Calculated properties

crystal, symmetry, case, method, calculated E_gap [eV], measured
Ga2AlB2P5, "R3m, no. 160", -, DFT-HSE06, 1.39, -
ordered Cd0.875Hg0.125S0.875Se0.125, "R3m, no. 160", "+2% uniaxial strain along [0001], other dimensions held", DFT-HSE06, 1.03, -
chalcopyrite CuGaS2, -, "-3.6% biaxial strain in the (110) plane, other dimensions held", MS1, 1.52, unstrained CuGaS2 (I-42d): band gap 2.43 eV
A15 Ta, -, -, rev-vdW-DF2, 0.00, "Ta (Im-3m): band gap 0 eV (a metal, no gap)"